Calculated properties

According to r2SCAN, a (2 1 1)-oriented L10 MnPd surface in P4/mmm has a surface energy γ of 1.86 J/m^2. At the r2SCAN level, hexagonal Ag3BiO4 in P63/mmc shows a net magnetization of 0.00 μB/atom. At the r2SCAN level, triclinic Sr3Al3N5 in P-1 shows a ρ of 4.26 g cm⁻³, a formation energy with respect to competing phases of -3 meV atom⁻¹ and a cohesive energy of the solid of 4.94 eV atom⁻¹. Experimentally, Mg2NiH4 (C2/c) has a density of 2.685 g/cm³. At the r2SCAN level, LT-Mg2NiH4 shows a ρ of 2.78 g cm⁻³, a formation energy with respect to competing phases of -57 meV atom⁻¹ and a cohesive energy of the solid of 2.78 eV atom⁻¹. According to the RPA on the bulk modulus (on r2SCAN's orbitals), rhombohedral Hf4C3N in R-3m has a RPA bulk modulus of 259 GPa. At the r2SCAN+rVV10 level, a (1 0 0)-oriented monoclinic Pb2Ti4O9F2 surface in C2/m shows a surface energy γ of 0.92 J/m^2. At the r2SCAN level, La12Co6Tl in Im-3 shows an atomic volume of 27.9 A^3/atom. According to r2SCAN, monoclinic Ge2Te3 in C2 has a net magnetization of 0.00 μB/atom. At the r2SCAN level, the (100) surface of Sr2Sn in Pnma shows a surface energy γ of 0.58 J/m^2. According to r2SCAN, tetragonal Nb2OsB2 in P4/mnc has a ρ of 11.06 g cm⁻³, a formation energy with respect to competing phases of 24 meV atom⁻¹, a cohesive energy of the solid of 7.34 eV atom⁻¹ and a density of states at the Fermi energy of 0.45 per eV per atom. According to r2SCAN, a (1 1 4)-oriented tetragonal Fe3Co surface in P4/mmm has a surface energy γ of 2.82 J/m^2. Measurements on Zn2Mo3O8 (P63mc) find a band gap of 1.9 eV. According to G0W0 with the Bethe-Salpeter equation (from r2SCAN), Zn2Mo3O8 in P63mc has a calculated G0W0+BSE optical gap of 1.97 eV, a G0W0-BSE energy of the first direct exciton of 2.00 eV and a calculated exciton binding energy included in the optical gap of 0.93 eV. According to r2SCAN+U, hexagonal Rb2MnF6 in P63mc (remark: the magnetic order is undecided) has a largest atom-resolved magnetic moment of 2.50 μB, a J_s of 0.24 T and a min(E_non-FM) − E_FM of 0.0 meV per magnetic atom. Experiment gives Mg3BN3 (P63/mmc) a volume of 12.46 Å³/atom (diffraction). According to AFQMC on the volume (with the RPA's size correction), hexagonal Mg3BN3 in P63/mmc has an AFQMC bulk modulus of 105.3 GPa, an AFQMC atomic volume of 12.49 A^3/atom and an auxiliary-field quantum Monte Carlo correction to the volume of 1.0 %. At the r2SCAN level, orthorhombic KNOF2 in Pnma shows a heat of formation of -1.46 eV atom⁻¹. At the r2SCAN level, rhombohedral Bi2FeGaO6 in R3 (remark: with spin-orbit coupling) shows a formation energy with respect to competing phases of 51 meV atom⁻¹. According to GW (G0W0@r2SCAN), YAlO3 perovskite has a calculated bandgap energy of 8.37 eV. At the PBEsol level, the (10-12) surface of V3Cr2Ga in P-3m1 (no spin) shows a surface energy γ of 3.05 J/m^2. At the r2SCAN level, the (121) surface of CaFeO3 in Pnma shows a work function φ of 5.82 eV. According to r2SCAN+U, triclinic MnSnF4 in P-1 has a shear modulus G of 24 GPa and a modulus of elasticity of 55 GPa. At the r2SCAN level, orthorhombic Tb3Ir2Ge3 in Cmcm shows a heat of formation of -1.03 eV atom⁻¹. According to G0W0 with the Bethe-Salpeter equation (from r2SCAN), orthorhombic La3InO6 in Cmc21 (remark: estimated for the indirect exciton, with the direct one at 4.44 eV) has a calculated G0W0+BSE optical gap of 4.36 eV. According to G0W0@r2SCAN, Li3SbO4 in P2/c has a calculated minimum direct gap minus fundamental gap from G0W0, excluding exciton binding of 0.09 eV. At the r2SCAN level, cubic Ta3CoAl2C in Fd-3m shows a ρ of 11.56 g cm⁻³, a formation energy with respect to competing phases of -44 meV atom⁻¹, a cohesive energy of the solid of 6.81 eV atom⁻¹ and a density of states at the Fermi energy of 0.38 per eV per atom. At the HSE06+D3 level, tetragonal CuZn2GaTe4 in I-4 shows a heat of formation of -0.43 eV atom⁻¹. At the r2SCAN level, chalcopyrite LiInSe2 shows an atomic volume of 26.3 A^3/atom. At the r2SCAN level, Mn3Pd5 in Cmmm shows a shear modulus G of 63 GPa and a modulus of elasticity of 167 GPa. At the r2SCAN+rVV10 level, tetragonal Ba2Ca2Sb2O in I4/mmm shows a bulk modulus B of 45 GPa. At the r2SCAN+U level, LiMn2F7 in C2/c shows a shear modulus G of 32 GPa and a modulus of elasticity of 78 GPa. According to r2SCAN, Co3Ni in Pm-3m has an atomic volume of 10.7 A^3/atom. At the r2SCAN level, FeTh2N3 in Immm shows a calculated bandgap energy of 0.00 eV. According to r2SCAN, Ba2NiZn in Amm2 has a ρ of 4.77 g cm⁻³, a formation energy with respect to competing phases of 80 meV atom⁻¹, a cohesive energy of the solid of 2.60 eV atom⁻¹ and a density of states at the Fermi energy of 0.69 per eV per atom.